We ran PBE+D3(BJ) on PtSe$_{4}$Sn in C2/m, No. 12 (biaxial ε$_{∥}$ = +1.2%, (100) plane) and found that its volume is 22.9 Å3/atom.
We ran DFT-PBE on Co$_{2}$NiSi$_{6}$ in I4/mmm, No. 139 (biaxial ε$_{∥}$ = -1%, (100) plane) and found that its lattice parameter c is 15.97 angstrom, its density is 4.987 g/cm3, its mean nearest-neighbour distance is 2.300 angstrom, its shortest bond length from Ni to its first coordination sphere is 2.328 angstrom, its maximum distance from Ni to its first-shell neighbors is 2.341 angstrom and its lattice strain perpendicular to the (100) planes is 0.791 %.
Measurements on InSe (P63/mmc) find a highest zone-centre phonon of 227 cm⁻¹ (micro-Raman at room temperature). We ran DFT (LDA) on β-indium(II) selenide in P6$_{3}$/mmc, No. 194 (remark: without LO-TO splitting) and found that its highest optical phonon frequency at Γ is 229 cm^-1.
We ran DFT-PBE on FeMoTi$_{2}$ in P2/m, No. 10 (+2% [001] uniaxial strain) and found that its net magnetic moment μ is 0.12 μB per atom.
When Ag$_{3}$Cu$_{3}$Sn$_{2}$ in P4mm, No. 99 (at 10 GPa) is calculated with DFT (LDA), the density of states within about 0.2 eV of the Fermi energy is 0.285 states/eV per atom.
We ran DFT-PBE on MgCd3Zn3O7 in Cm (+0.8% uniaxial strain along [001]) and found that its orientationally averaged effective hole mass (harmonic average) is 0.268 m_0, its E(ε) − E(0) is 0.322 meV per atom and its uniaxial stress (tension positive) is 1.018 GPa.
When ordered Hf$_{0.25}$Ti$_{0.75}$O$_{2}$ in P2/m, No. 10 (biaxial ε$_{∥}$ = -1.5%, (001) plane) is calculated with SevenNet-0 (machine-learned potential), the volume is 11.1 Å3/atom.
We ran DFT-PBE on CuLi$_{2}$NaSe$_{4}$Ti in P$\bar{4}$2m, No. 111 (biaxial ε$_{∥}$ = -3%, (001) plane) (remark: doubtful) and found that its orientationally averaged effective hole mass (harmonic average) is 1.526 m_0.
We ran PET-OMat-S (machine-learned potential) on Hf2Zr2C3N in R-3m and found that its arithmetic mean of the Voigt and Reuss shear moduli is 164.6 GPa, its modulus of elasticity (Hill average) is 398.8 GPa, its elastic stiffness constant C$_{11}$ is 447.2 GPa, its elastic stiffness constant C$_{12}$ is 117.9 GPa, its elastic stiffness constant C$_{13}$ is 127.3 GPa and its elastic stiffness constant C$_{33}$ is 433.4 GPa.
When OSe$_{4}$Sn$_{5}$ in I4/mmm, No. 139 is calculated with DFT-PBEsol, the heat of formation is -0.46 eV atom⁻¹.
We ran HSE06@PBE on a 2D slab of indium(II) sulfide and found that its CBM depth below vacuum is 4.14 eV.
We ran PBE+U on Gd9W3MoP in P63/mmc and found that its maximum site-projected spin moment is 7.100 μ_B.